Computed values

crystal & symmetry & case & functional & remark & result & observed \\
\hline
zinc metasilicate ilmenite & - & 10 GPa & DFT-PBEsol & - & volume per atom 8.6 Å^3/atom & ZnSiO3 (C2/c) at ambient pressure: volume 11.05 Å³/atom (diffraction) \\
As2S2Se & R-3m & - & rVV10 & without LO-TO splitting & ω_max(Γ) 299 cm⁻¹ & - \\
SnZrTe4 & No. 82 & - & PET-OMAD-S (machine-learned potential) & - & lowest optical phonon frequency at Γ (imaginary shown as negative) 33.91 cm⁻¹ & - \\
Sn8CoMn3 & No. 89 & - & DFT-r2SCAN & - & E_form 0.04 eV atom⁻¹ & - \\
Al4CO4 (aluminum tetraoxycarbide) & No. 36 & - & DD-RSH-CAM & - & calculated lowest direct bandgap 6.814 eV & - \\
ordered W0.75Mo0.25N & No. 187 & - & PET-OMAD-S (machine-learned potential) & - & elastic tensor component C44 82.35 GPa; νH 0.353; aggregate compressional wave velocity VP 5.910 km/s; S-wave velocity of the polycrystalline material 2.819 km/s; ΘD (elastic) 437.5 K & - \\
Pt3Co3Ru3VTa2 & No. 2 & - & PET-OMat-S (machine-learned potential) & - & E_form -0.38 eV atom⁻¹ & - \\
Al2AsSb & I-42d & +2.4% biaxial strain in the (001) plane & DFT-PBEsol & - & strain energy 7.971 meV/atom; mean biaxial stress (tension positive) 2.025 GPa & - \\